DFT results

Calculations on CuAu-ordered copper indium sulfide (P-4m2) with DFT-r2SCAN yield an electron effective mass m* of 0.08 m_e. Measurements on CuInS2 (I-42d) find an electron mass of 0.16 m_e.
Calculations on PdPtS2Se2 (P-1) with PBE0@PBE yield a calculated bandgap energy of 1.69 eV.